Simulation summary

rVV10 run on SnPtS₂Se₂ in P-3m1, +1% biaxial strain in the (0001) plane finished: atomic volume = 22.8 Å^3/atom
DFT-r2SCAN run on Cr₄Ir₃Rh in I4/mmm (remark: doubtful: the cell and its end members may not have kept one structure) finished: E_mix (ref. CrRh and CrIr, both P4/mmm) = -4.441 meV per atom
DFT-PBEsol run on Fr6Se2IBr in P-6m2 finished: lowest optical phonon frequency at Γ (imaginary shown as negative) = -32.20 1/cm, one-third of the trace of the high-frequency dielectric tensor = 3.597, directionally averaged long-wavelength refractive index = 1.897
DFT-PBEsol run on CdPb₂Sn₂Te₅ in Imm2 finished: atomic volume = 31.2 Å^3/atom
PET-MAD-S 1.6 (machine-learned potential) run on B₇NP₆ in I-4m2 (remark: without LO-TO splitting) finished: ω_max(Γ) = 898 1/cm
BEEF-vdW run on Zn₃Si in Cmmm finished: electronic density of states near the Fermi level (within about 0.2 eV) = 0.288 states/eV per atom, Fermi-surface average of v_F = 12.79 10⁵ m/s, Hill shear modulus = 12.61 GPa, VRH Young's modulus = 35.60 GPa, Poisson's ratio ν_H in the Hill approximation = 0.411, longitudinal acoustic velocity (polycrystalline average) = 3.739 km s⁻¹
AM05 run on ZrNbAs in I4/mmm finished: computed band gap = 0.00 eV
r²SCAN+D3(BJ)-ATM run on seifertite (SiO₂) in Pbcn finished: one-third of the trace of the high-frequency dielectric tensor = 3.310, directionally averaged long-wavelength refractive index = 1.819 [experiment: SiO2 (quartz, P3121): refractive index = 1.553 (at 589.3 nm, 293 K); SiO2 (α-quartz, P3121): electronic permittivity = 2.4]
MS-B86bl run on LuO in P6₃/mmc, on the lattice of ScO (remark: doubtful) finished: Fermi-surface average of v_F = 4.253 10⁵ m/s
DFT-r2SCAN run on Mn2CoIn in F-43m, -0.5% biaxial strain in the (111) plane (remark: not the ground state) finished: atomic volume = 14.6 Å^3/atom
DFT-r2SCAN run on L12 Pt₃Ag, -1.6% uniaxial strain along [001] finished: Fermi-surface average of v_F = 4.382 10⁵ m/s, strain energy = 1.483 meV per atom, tension-positive uniaxial stress = -1.731 GPa
HSEsol run on Nb₄N₅ in I4/m, -0.8% biaxial strain in the (001) plane finished: computed band gap = 0.00 eV
SCAN+rVV10 run on HfTiS₄ in P-3m1, +1.2% biaxial strain in the (0001) plane finished: atomic volume = 21.3 Å^3/atom
DFT-r2SCAN run on Li4AgAu3S4 in C2/m (remark: without LO-TO splitting) finished: ω_max(Γ) = 402 1/cm
r²SCAN+rVV10+SOC run on YInGe₂O₇ in C2, -2% biaxial strain in the (001) plane finished: computed band gap = 3.79 eV
DFT-PBEsol run on FrRb₂Ag₃Bi₂ in R-3m finished: B_0 = 18 GPa
DFT-r2SCAN run on Ga₅P₃Sb₂ in I-4m2 finished: calculated density = 4.854 g cm⁻³, average nearest-neighbor distance ⟨d_NN⟩ = 2.462 Å, a-axis lattice constant = 4.051 Å, length of lattice vector c = 28.56 Å, average distance from the Ga site to its 4 nearest neighbors = 2.481 Å
DD-r²SCANH run on BaZrO₃ in R-3c finished: computed band gap = 5.76 eV [experiment: BaZrO3 (perovskite, Pm-3m): band gap = 5.0 eV (powder, optical spectroscopy)]
DFT-r2SCAN run on BaSe₃ in P-42₁m, at 1 GPa finished: a-axis lattice constant = 7.296 Å, length of lattice vector c = 4.232 Å, calculated density = 5.517 g cm⁻³, average nearest-neighbor distance ⟨d_NN⟩ = 2.621 Å, smallest first-neighbour distance of barium = 3.349 Å, longest Ba bond length in the first coordination shell = 4.232 Å [experiment: BaSe3 (BaS3 type, P-421m) at ambient pressure: density = 5.52 g/cm³ (X-ray powder diffraction); BaSe3 (P-421m) at ambient pressure: a = 7.28, c = 4.25 Å (powder, Guinier X-ray diffraction)]
DFT-r2SCAN run on NbAsS in Immm, +3% uniaxial strain along [001] finished: computed band gap = 0.00 eV
DFT-HSE06 run on LiVI₃ in P6₃/mmc (remark: not the ground state) finished: atomic volume = 37.3 Å^3/atom
DFT (LDA) run on Pb₂CdSe₂Te in P-3m1 finished: formation enthalpy = -0.43 eV atom⁻¹
PET-OMAD-S+D3(BJ) (machine-learned potential) run on Li₂CaI₄ in Cmmm finished: Hill shear modulus = 12.49 GPa, VRH Young's modulus = 31.56 GPa, Poisson's ratio ν_H in the Hill approximation = 0.264, longitudinal acoustic velocity (polycrystalline average) = 2.907 km s⁻¹, v_t (polycrystal) = 1.646 km s⁻¹, Θ_D (elastic) = 177.6 K
DFT (LDA) run on GaAsO4 in I41/amd (remark: doubtful: it includes the strain energy of another functional's geometry) finished: formation enthalpy = -1.64 eV atom⁻¹ [experiment: GaAsO4 (P3121): formation enthalpy = -240.6 kcal/mol (298 K)]